First-principles data

crystal & symmetry & system & measured & functional & remark & result \\
\hline
Ag3PTe4 & P-43m & - & - & DFT (PBEsol) & - & νH 0.442; polycrystalline longitudinal sound velocity 3.190 km s⁻¹; transverse wave speed cT in a polycrystalline solid 1.032 km s⁻¹; Debye temperature (elastic) 112.1 K \\
Cs2PdF6 & Fm-3m & on the lattice of Fr2PdF6 & - & r2SCAN meta-GGA & - & νH 0.287; polycrystalline longitudinal sound velocity 2.268 km s⁻¹; transverse wave speed cT in a polycrystalline solid 1.240 km s⁻¹; Debye temperature (elastic) 148.0 K \\
CaCoCuSi2 & I-4m2 & - & - & r2SCAN meta-GGA & - & νH 0.265; polycrystalline longitudinal sound velocity 6.430 km s⁻¹; transverse wave speed cT in a polycrystalline solid 3.638 km s⁻¹; Debye temperature (elastic) 484.1 K \\
TiMoCo6 & Fm-3m & - & - & r2SCAN meta-GGA & - & νH 0.257; polycrystalline longitudinal sound velocity 7.106 km s⁻¹; transverse wave speed cT in a polycrystalline solid 4.065 km s⁻¹; Debye temperature (elastic) 602.1 K \\
gray tin (Sn) & - & - & Sn (I41/amd): Poisson's ratio 0.36 & r2SCAN meta-GGA & doubtful & νH 0.227 \\
TiMnPt2 & P4/mmm & - & - & DFT (PBEsol) & - & νH 0.272; polycrystalline longitudinal sound velocity 4.943 km s⁻¹; transverse wave speed cT in a polycrystalline solid 2.768 km s⁻¹; Debye temperature (elastic) 378.9 K \\
Ba6SnO8 & Fm-3m & on the lattice of Sr6SnO8 & - & DFT (PBEsol) & - & νH 0.375; polycrystalline longitudinal sound velocity 5.658 km s⁻¹; transverse wave speed cT in a polycrystalline solid 2.531 km s⁻¹; Debye temperature (elastic) 329.6 K \\
elpasolite Cs2KCrF6 & - & - & - & r2SCAN meta-GGA & - & νH 0.285; polycrystalline longitudinal sound velocity 3.983 km s⁻¹; transverse wave speed cT in a polycrystalline solid 2.184 km s⁻¹; Debye temperature (elastic) 275.7 K \\
ordered Hf3Ge0.5Si0.5 & Pm-3 & - & - & r2SCAN meta-GGA & - & νH 0.304; polycrystalline longitudinal sound velocity 3.964 km s⁻¹; transverse wave speed cT in a polycrystalline solid 2.103 km s⁻¹; Debye temperature (elastic) 259.5 K \\
Ta3Os & Pm-3n & - & - & r2SCAN meta-GGA & - & νH 0.306; polycrystalline longitudinal sound velocity 4.846 km s⁻¹; transverse wave speed cT in a polycrystalline solid 2.560 km s⁻¹; Debye temperature (elastic) 331.3 K \\
KOsO3 & Pm-3m & - & - & SG4 & - & νH 0.281; polycrystalline longitudinal sound velocity 6.799 km s⁻¹; transverse wave speed cT in a polycrystalline solid 3.754 km s⁻¹; Debye temperature (elastic) 547.8 K \\
LiH & Fm-3m & - & Poisson's ratio 0.106 (isotropic average of measured elastic constants), longitudinal speed of sound 10.05 km/s (polycrystal, 298 K, 7Li isotope, ultrasound), transverse speed of sound 6.75 km/s (polycrystal, 298 K, 7Li isotope, ultrasound), Debye temperature 1083 K (300 K, from elastic constants, from ultrasonic elastic constants) & PBEsol+D3(BJ) & - & νH 0.068; polycrystalline longitudinal sound velocity 11.15 km s⁻¹; transverse wave speed cT in a polycrystalline solid 7.593 km s⁻¹; Debye temperature (elastic) 1260 K \\